Within PBEsol, Ga₄GeO₄ [Cmc2₁] is found to have a formation energy of -1.4 eV per atom.

D03 Mn₃Si (+0.5% biaxial strain in the (001) plane) was studied in r2SCAN, where its net magnetic moment equals 1.8 μB per atom.

Within PET-OMat-S (machine-learned potential), Ca2MgSe3 [Immm] is found to have a lowest optical phonon at the zone centre (negative if imaginary) of 53.53 cm⁻¹.

BaIrO₃ [P6₃/mmc] was studied in LDA+SOC, where its theoretical band gap equals 0.0 eV. In the lab, BaIrO3 (9R, C2/m) shows an optical gap of 0.15 eV (single crystal, approximate, gap opening below the 180 K magnetic transition).

Within SevenNet-0 (machine-learned potential), Cu₂HgSiSeTe₃ [Cm] is found to have a lowest optical phonon at the zone centre (negative if imaginary) of 31.90 cm⁻¹.

chalcopyrite CuGaS₂ [I4̄2d] (-2.4% biaxial strain in the (110) plane) was studied in B1WC, where its theoretical smallest direct gap equals 2.147 eV. In the lab, unstrained CuGaS2 (chalcopyrite, I-42d) shows a band gap of 2.5 eV.

TiSn2 [Fddd] (on the lattice of MoSn2) was studied in SCAN+rVV10, where its density of states within about 0.4 eV of the Fermi level equals 0.666 states/eV per atom.

Pd2InSn [P4/mmm] was studied in HSE06, where its theoretical band gap equals 0.0 eV.

Within rigid-ion Morse (force field), SnSiO4 [Cmmm] is found to have a bulk modulus of 259 GPa.

Within SevenNet-l3i5 (machine-learned potential), FeCoPd2 [Pmmm] (remark: without LO-TO splitting) is found to have a highest zone-center phonon frequency of 270 cm⁻¹.

Al₆Sb₅As [Cm] was studied in PBEsol, where its theoretical smallest direct gap equals 1.027 eV.

TiTa₂NiSi₄ [Pm] was studied in r2SCAN, where its density of states within about 0.2 eV of the Fermi level equals 0.327 states/eV per atom.

K₂CdSnI₆ [R3] was studied in GLLB-SC, where its mean electron effective mass equals 0.37 electron masses.

ordered GaTe₀.₁₂₅Se₀.₅S₀.₃₇₅ [P3m1] (-2.4% biaxial strain in the (0001) plane, other dimensions held) was studied in PET-OMAD-S+D3(BJ) (machine-learned potential), where its energy relative to the unstrained cell equals 11.02 meV/atom and its mean in-plane stress, positive in tension equals -3.453 GPa.

InGaZnO₄ [R3m] (+3% biaxial strain in the (11-20) plane) was studied in PBEsol, where its mean electron effective mass equals 0.17 electron masses. Measurements on unstrained InGaZnO4 (amorphous) find an electron mass of 0.34 m_e.

Within HSE06+D3(BJ), C₈H₆Se₂ [P2₁/c] (at 3 GPa) is found to have a volume of 10 Å³ per atom.

CrPt6Au [P4/mmm] (no spin) was studied in PBEsol, where its density of states within about 0.4 eV of the Fermi level equals 1.232 states/eV per atom and its energy relative to the ferromagnetic start equals 300.6 meV per Cr atom.

Within r2SCAN, PbGeTe₆ [P4/mmm] (+1.6% biaxial strain in the (110) plane) is found to have a theoretical band gap of 0.0 eV.

Within HSE06, double perovskite NaBa₂O₆I is found to have a theoretical band gap of 4.6 eV.

Within WC, Na₂LiSbSe₄ [I4̄] (remark: doubtful: it relaxed to a cell whose proportions differ from the given one's by over 8%) is found to have a formation energy of -0.7 eV per atom.

ordered In₀.₄Al₀.₆P₀.₈Sb₀.₂ [Imm2] was studied in WC, where its hole mass (harmonic mean over directions) equals 0.341 m_e.

CaAg₂O₄ [I4₁/a] was studied in r2SCAN, where its lattice constant a equals 5.946 Å, its lattice constant c equals 10.07 Å, its density equals 5.969 g/cm³ and its mean distance to the nearest neighbour equals 2.066 Å.

stannite-type Cu₂ZnGeSe₄ (+0.75% biaxial strain in the (110) plane) was studied in PBEsol, where its volume equals 22 Å³ per atom. In the lab, unstrained Cu2ZnGeSe4 (I-42m) shows a volume of 21.73 Å³/atom (diffraction).

Within SevenNet-0 (machine-learned potential), LaPtAu₂ [C2/c] (at 1.5 GPa) is found to have a volume of 22 Å³ per atom.

Pt [R3̄m] (+1% biaxial strain in the (0001) plane) was studied in MS2, where its theoretical band gap equals 0.0 eV. As measured, unstrained Pt (Fm-3m) has a band gap of 0 eV (a metal, no gap).

Within PBEsol, Pb4HgS3Se2 [I4/mmm] is found to have a formation energy of -0.4 eV per atom.

Y₂HfO₅ [Cmcm] (+2.4% biaxial strain in the (001) plane) was studied in PBEsol, where its volume equals 16 Å³ per atom.

MnPtGe [P6₃/mmc] was studied in LDA, where its lowest optical phonon at the zone centre (negative if imaginary) equals 70.69 cm⁻¹.

Within PBEsol, Sr2CuO2I [R-3m] (-2.4% biaxial strain in the (0001) plane, other dimensions held) is found to have a theoretical band gap of 2.5 eV.

Within r2SCAN+D3(BJ), C₁₀H₂I₂O₂S₂ [C2/c] is found to have a formation energy of -0.1 eV per atom.

CdTa₂Mo [P4/mmm] was studied in PBEsol, where its lowest optical phonon at the zone centre (negative if imaginary) equals 98.76 cm⁻¹.

Within PBEsol, NaBiTi₂O₆ [R3] (+1.2% biaxial strain in the (0001) plane) is found to have a mean electron effective mass of 0.76 electron masses.